| compound | space group | case | experiment | functional | result |
|---|---|---|---|---|---|
| AgSe3I | Pmna, #53 | - | - | r²SCAN+rVV10 | ρ 5.50 g cm⁻³; E_hull (compound itself excluded from the hull) -10 meV/atom; crystal binding energy relative to isolated atoms 2.66 eV/atom |
| Hf2NbN3 | P-3m1, #164 | - | - | DFT-r2SCAN | magnetic moment per atom 0.00 μB/atom |
| Li3SiBO5 | Pna21 | - | - | DFT-r2SCAN | magnetic moment per atom 0.00 μB/atom |
| ZnBeS2 | Pmc2_1, #26 | - | - | DFT-r2SCAN | ρ 3.39 g cm⁻³; E_hull (compound itself excluded from the hull) 45 meV/atom; crystal binding energy relative to isolated atoms 3.85 eV/atom |
| HfO2: the (−111) surface of monoclinic HfO2 with 1 C, 1 O and 2 H added, structure 2343cc | - | - | - | PBEsol | E − E_start -1.17 eV |
| vacancy-ordered double perovskite K2TiCl6 | Fm-3m | - | volume 26.08 Å³/atom (diffraction) | r²SCAN+rVV10 | atomic volume 25.2 Å³ per atom |
| PrPt2B | P6222 | - | - | DFT-r2SCAN | atomic volume 17.4 Å³ per atom |
| yttrium hypocarbide electride | R-3m, #166 | - | - | r²SCAN+rVV10 | magnetic moment per atom 0.10 μB/atom |
| RbCeO2F | P4/mmm, #123 | - | - | r²SCAN+rVV10 | atomic volume 17.8 Å³ per atom |
| BaPt | Pm-3m, #221 | - | - | DFT-r2SCAN | ρ 9.84 g cm⁻³; crystal binding energy relative to isolated atoms 4.64 eV/atom; N(EF) 0.007 per eV per atom |
| K2Cu9S6 | Pmm2, #25 | - | - | DFT-r2SCAN | magnetic moment per atom 0.00 μB/atom |
| AcCuSe2 | Pnma, #62 | - | - | DFT-HSE06 | computed energy gap 1.43 eV |
| sodium trithiophosphate | R3m, #160 | compare: structure | - | RPBE against the same structure | relative energy ΔE_RPBE with respect to the trial's reported lower-energy structure 36 meV/atom |
| BaSrCdTe3 | Pnma, #62 | - | - | r²SCAN+rVV10 | magnetic moment per atom 0.00 μB/atom |
| +2.5%-strained GaAs with one Tl atom knocked off its site | - | - | - | PBEsol Born-Oppenheimer dynamics with relativistic knock-on kinematics | minimum electron energy for atomic displacement 465 keV |
| BaSrAuSn | F-43m, #216 | - | - | DFT-r2SCAN | computed energy gap 0.00 eV |